First-principles data

- A15 Nb3Te (321): DFT (LDA) surface energy σ 2.07 J/m^2
- palladium silver germanide (Pd6Ag3Ge) (P21/m, monoclinic): DFT-r2SCAN bulk modulus B 141 GPa
- scandium hafnium nitride (Sc4HfN5) (I4/mmm, tetragonal), (001) face: DFT-r2SCAN workfunction 2.51 eV
- yttrium rhodium silicide (Y2RhSi) (Amm2, orthorhombic): DFT-r2SCAN bulk modulus B 90 GPa
- lead selenide (Pb2Se5) (P1, triclinic): r²SCAN+rVV10 net spin moment 0.00 μB/atom
- Rb2SiAs2 (Ibam, orthorhombic): DD-RSH-CAM with spin-orbit coupling theoretical Eg 2.16 eV
- Sn(PO4)F (C2/c): the study of doping limits (r²SCAN, against HSE06's band edges) Fermi-level limit for hole doping, measured upward from the top of the valence band 1.26 eV, n-type doping limit below the CBM 0.66 eV
- Y7Cu16CoO32 (C2): r²SCANh density 6.19 g cm⁻³, E_hull (compound itself excluded from the hull) 33 meV atom⁻¹
- V5Al2C3 (R-3m), interstitial O: DFT-r2SCAN interstitial oxygen binding energy 3.34 eV, relaxation volume of one O interstitial 4.6 Å^3, change in total magnetic moment of the cell on adding one O atom 0.00 μB
- cubic SrTiO3 (110): r²SCAN+rVV10 electron affinity (semilocal DFT) 4.17 eV, ionisation potential from a semi-local functional 6.44 eV; vs lab value: SrTiO3 (cubic perovskite, Pm-3m): ionisation energy = 7.5 eV ((001) face, photoelectron spectroscopy); SrTiO3 (perovskite, Pm-3m): electron affinity = 4.1 eV (single crystal)
- hafnium nitride (Hf7N8) (P-1, triclinic), (212) face: the study of adsorption in HSE06 (starting from r²SCAN's structures) Ead of H using HSE06 -0.407 eV
- AgBiF4 (I41/amd): an optimally tuned hybrid (PBE-based, with a spin-orbit correction) theoretical optimally tuned hybrid-functional separation between the lowest direct gap and the fundamental gap 0.07 eV